{"compound": "NiFeVO₅", "space_group": "C2/c, monoclinic", "method": "r2SCAN+U", "calculated minimum direct band gap [eV]": 2.07}
{"compound": "Na2V2B2O9", "space_group": "P-3", "method": "r2SCAN", "volume per atom [Å3/atom]": 12.3}
{"compound": "Na₂CuTaSe₄", "space_group": "I222, orthorhombic", "method": "r2SCAN", "volume per atom [Å3/atom]": 31.1}
{"compound": "Eu2SiO4", "space_group": "C2/m", "system": "gap: HSE06, wavelength: 589, thickness: 500", "method": "r2SCAN with independent particles and HSE06's gap, where absorption reaches 1 per μm", "E(α = 1 μm⁻¹) [eV]": 2.33}
{"compound": "FeZn3", "space_group": "I4/mmm", "method": "r2SCAN", "ΔHf [eV atom⁻¹]": 0.04}
{"compound": "Co₂ZrIn", "space_group": "Fm3̄m, cubic", "method": "PBE", "volume per atom [Å3/atom]": 15.5}
{"compound": "BaF₂", "space_group": "P4/nmm, tetragonal", "method": "PBE0", "calculated minimum direct band gap [eV]": 9.25, "density [g/cm³]": 5.28, "decomposition energy (negative if stable) [meV per atom]": 77, "expt.": "BaF2 (Fm-3m): smallest direct gap 11.0 eV (far-UV reflectance); BaF2 (cubic, Fm-3m): density 4.893 g/cm³ (298 K)"}
{"compound": "Na₂O₂", "space_group": "P6̄2m, hexagonal", "method": "HSE06", "calculated minimum direct band gap [eV]": 4.41}
{"compound": "RuRh₂Zn₅", "space_group": "Pnma, orthorhombic", "method": "r2SCAN+rVV10", "volume per atom [Å3/atom]": 13.3}
{"compound": "TaBr4", "space_group": "C2/m", "method": "HSE06", "calculated minimum direct band gap [eV]": 1.89, "calculated Eg^SOC [eV]": 1.83}
{"compound": "LaCuAl₃", "space_group": "I4mm, tetragonal", "method": "PBE", "bulk modulus [GPa]": 81}
{"compound": "TiGeBr₆", "space_group": "P31m, trigonal", "method": "HSE06+D3", "ΔHf [eV atom⁻¹]": -0.94}